Calculated properties

Ag<sub>4</sub>SO<sub>4</sub> in F-43m was studied in r2SCAN+D4, where its heat of formation equals -0.6 eV/atom. Within r2SCAN+U, Li<sub>2</sub>MnF<sub>4</sub> in C2/m is found to have a heat of formation of -3.1 eV/atom. Within rev-vdW-DF2, Ti<sub>2</sub>Cl in P-3m1 is found to have a heat of formation of -0.8 eV/atom. Within r2SCAN, Na<sub>3</sub>ReN<sub>3</sub> in Cmcm is found to have a heat of formation of -0.4 eV/atom. KFe<sub>2</sub>OF<sub>5</sub> in P4/mmm was studied in r2SCAN+U, where its heat of formation equals -2.5 eV/atom. Within PBE, double perovskite La<sub>2</sub>CoTiO<sub>6</sub> is found to have a heat of formation of -2.8 eV/atom. Within r2SCAN+D4, PCl<sub>9</sub> in C2 is found to have a heat of formation of -0.5 eV/atom. SrMnZnAs<sub>2</sub> in P-3m1 was studied in r2SCAN+rVV10, where its heat of formation equals -0.9 eV/atom. K2Pd3Se4S2 in C2/m was studied in r2SCAN, where its heat of formation equals -0.7 eV/atom. BaRh2AsP in P4/nmm was studied in r2SCAN, where its heat of formation equals -1.0 eV/atom. Within r2SCAN, Ti<sub>2</sub>SbP in P6<sub>3</sub>/mmc is found to have a heat of formation of -1.0 eV/atom. Within r2SCAN, ZrMoPd<sub>6</sub> in I4<sub>1</sub>/amd is found to have a heat of formation of -0.4 eV/atom. Within r2SCAN, BaSmPt in P4/nmm is found to have a heat of formation of -0.8 eV/atom. Within r2SCAN, MgZr2N3 in Immm is found to have a heat of formation of -1.7 eV/atom. K<sub>2</sub>MgCrF<sub>6</sub> in Pmc2<sub>1</sub> was studied in r2SCAN+U, where its heat of formation equals -3.2 eV/atom. BaPbO2 in Fdd2 was studied in rev-vdW-DF2, where its heat of formation equals -2.0 eV/atom. GdPd2Cd6 in R-3 was studied in PBE, where its heat of formation equals -0.2 eV/atom. Within PBE, Hf<sub>7</sub>Ni<sub>6</sub>Sn<sub>7</sub> in Amm2 is found to have a heat of formation of -0.6 eV/atom. Within PBEsol, CaNi4Zn in F-43m is found to have a heat of formation of -0.1 eV/atom. Sr<sub>2</sub>CaRhO<sub>6</sub> in P2<sub>1</sub>/c was studied in r2SCAN, where its heat of formation equals -2.2 eV/atom. YCuCl<sub>4</sub> in Pc was studied in r2SCAN+D4, where its heat of formation equals -1.9 eV/atom. Within r2SCAN, TiCuGa in P6<sub>3</sub>/mmc (spin-paired calculation) is found to have a heat of formation of -0.4 eV/atom. Within r2SCAN, LiFe<sub>2</sub>Pd<sub>6</sub>Ge<sub>4</sub> in P6/mmm is found to have a heat of formation of -0.2 eV/atom. K<sub>3</sub>Nb<sub>3</sub>Si<sub>2</sub>O<sub>13</sub> in P-62m was studied in r2SCAN+rVV10, where its heat of formation equals -2.9 eV/atom. Cs<sub>2</sub>FeO(PO<sub>4</sub>) in P2<sub>1</sub>/m was studied in r2SCAN+U, where its heat of formation equals -2.3 eV/atom. KBa2Mn2Bi5 in Ama2 was studied in r2SCAN, where its heat of formation equals -0.6 eV/atom. KAgI<sub>2</sub> in I-42d was studied in r2SCAN+rVV10, where its heat of formation equals -0.9 eV/atom. GaCrSe<sub>3</sub> in P-3m1 was studied in r2SCAN+rVV10, where its heat of formation equals -0.7 eV/atom. Within r2SCAN, Ca<sub>3</sub>ZnN<sub>4</sub> in P4/mmm is found to have a heat of formation of -0.7 eV/atom. LuGa3 in P63/mmc was studied in r2SCAN, where its heat of formation equals -0.5 eV/atom. Measurements on LuGa3 (Pm-3m) find a formation enthalpy of -209 kJ/mol (high-temperature direct synthesis calorimetry). Within r2SCAN+rVV10, Cs<sub>2</sub>Rb<sub>4</sub>SbP in R-3m is found to have a heat of formation of -0.4 eV/atom. Na2V3O6 in C2/m was studied in PBE, where its heat of formation equals -2.2 eV/atom.